Computed values

r2SCAN meta-GGA gives Ti₄MoPd (P4/mmm, no. 123) a computed energy band gap of 0.00 eV. r2SCAN+rVV10 gives CdC12N2H10Br2 (P-1) an EFG tensor eigenvalue Vzz for Br of -13.6 ×10²¹ V/m², a ηQ(Br) of 0.16, a magnitude of e²qQ/h at the Br site of 102 MHz and a highest-frequency Br NQR line of 51.1 MHz. r2SCAN+rVV10 gives Hg₃PI₃ (Pm, no. 6) an EFG tensor eigenvalue Vzz for P of 1.47 ×10²¹ V/m² and a ηQ(P) of 0.07. Measurements on C10H14B2Cl4MnN2O4 (P-1) find a volume of 10.97 Å³/atom (100 K, diffraction). r2SCAN+rVV10 gives C₁₀H₁₄B₂Cl₄MnN₂O₄ (P1̄, no. 2) a volume of 10.6 Å³/atom. r2SCAN meta-GGA gives Eu₃Rh₂H₁₂ (P3̄m1, no. 164) a net spin moment of 1.24 μ_B/atom. r2SCAN+rVV10 gives CrPSe₃S (C2/m, no. 12) an elastic modulus c44 of 5.9 GPa, an elastic modulus c55 of 14.1 GPa, an elastic modulus c66 of 43.9 GPa, an elastic modulus c15 of 1.0 GPa, an elastic modulus c25 of 4.4 GPa and an elastic modulus c35 of -2.0 GPa. r2SCAN+rVV10 predicts that Tl2Np2ZrSe6 (C2/m) has a magnetisation μ0M of 0.28 T. r2SCAN meta-GGA predicts that PdCu₃Al₄ (P4/mmm, no. 123) has a G-modulus of 56.7 GPa, a Young's modulus of 150 GPa, a Poisson ratio of 0.33, a mass density of 6.35 g/cm^3, a bulk modulus B of 143 GPa and an elastic anisotropy index Aᵁ of 2.2.